## BiGaS in R3̄m, No. 166
rev-vdW-DF2 results
E_f: -0.31 eV atom⁻¹

## PtLaSn₂ in Cmcm, No. 63
BEEF-vdW results
E_f: -0.78 eV atom⁻¹

## WMgN₂ in P6₃/mmc, No. 194
r2SCAN+SOC results
E_f: -1.06 eV atom⁻¹

## Ga2B2N3As in Imm2
RPA@r2SCAN results
E_f: -0.01 eV atom⁻¹

## WTa3S8 in P-6m2
DFT (LDA) results
remark: doubtful: it includes the strain energy of another functional's geometry
E_f: -1.16 eV atom⁻¹

## Pb₃BaO₄ in P6̄2c, No. 190
MACE-MPA-0 (machine-learned potential) results
E_f: -1.63 eV atom⁻¹

## AgAu2CoIn2 in P3m1
RPA@r2SCAN results
E_f: 0.04 eV atom⁻¹

## Mo₃NbSe₆Te₂ in P3m1, No. 156
DFT (LDA) results
remark: doubtful: it includes the strain energy of another functional's geometry
E_f: -0.63 eV atom⁻¹

## MoY₃O₆ in R3̄, No. 148
DFT-r2SCAN results
remark: doubtful: a missing or small moment may come from starting with too little spin, or none
E_f: -3.26 eV atom⁻¹

## kawazulite (Bi₂SeTe₂)
DFT-r2SCAN results
remark: doubtful: it includes the strain energy of another functional's geometry
E_f: -0.34 eV atom⁻¹
experimental value: formation enthalpy = -102 kJ/mol (at 298 K, by electromotive force measurements)

## InCuBr₄ in I4̄, No. 82
LAK results
remark: doubtful: it includes the strain energy of another functional's geometry
E_f: -1.01 eV atom⁻¹

## In₃Ag₄Y₂ in P3̄m1, No. 164
DFT-r2SCAN results
E_f: -0.34 eV atom⁻¹

## CoIrAl2Cu2 in C2/m
MACE-MPA-0 (machine-learned potential) results
remark: doubtful: the cells may differ in a second way, such as a distortion that only some of them made, so their differences needn't come from the stated change
E_f: -0.27 eV atom⁻¹

## Sn2GePb in P-6m2
DFT-PBEsol results
E_f: 0.16 eV atom⁻¹

## AuPd₁₂Ge₃ in P4/mmm, No. 123
DFT-PBEsol results
E_f: -0.31 eV atom⁻¹

## Cd₃Hg₂S₃Se₂ in R3m, No. 160
PET-OMat-S (machine-learned potential) results
E_f: -0.43 eV atom⁻¹

## Cd2SnCuO4 in Imm2
DFT (LDA) results
remark: doubtful: it relaxed to a cell whose proportions differ from the given one's by over 8%
E_f: -1.03 eV atom⁻¹

## CoIr₂W in Amm2, No. 38
vdW-DF2 results
remark: doubtful: it includes the strain energy of another functional's geometry
E_f: -0.14 eV atom⁻¹

## Ti2Ni3Si4 in P-3m1
DFT-r2SCAN results
E_f: -0.40 eV atom⁻¹

## Ru₄Ti₃Mg in R3̄m, No. 166
SevenNet-0 (machine-learned potential) results
E_f: -0.63 eV atom⁻¹

## Sn₃IrCe in I4mm, No. 107
MS1 results
remark: doubtful: it includes the strain energy of another functional's geometry
E_f: -0.57 eV atom⁻¹

## Ge₂C₃ in Imm2, No. 44
r2SCAN-L results
remark: doubtful: it includes the strain energy of another functional's geometry
E_f: 0.75 eV atom⁻¹

## HgCs in P1̄, No. 2
optB88-vdW results
E_f: -0.28 eV atom⁻¹

## WTiS₃Se in R3m, No. 160
r2SCAN+rVV10 results
E_f: -1.11 eV atom⁻¹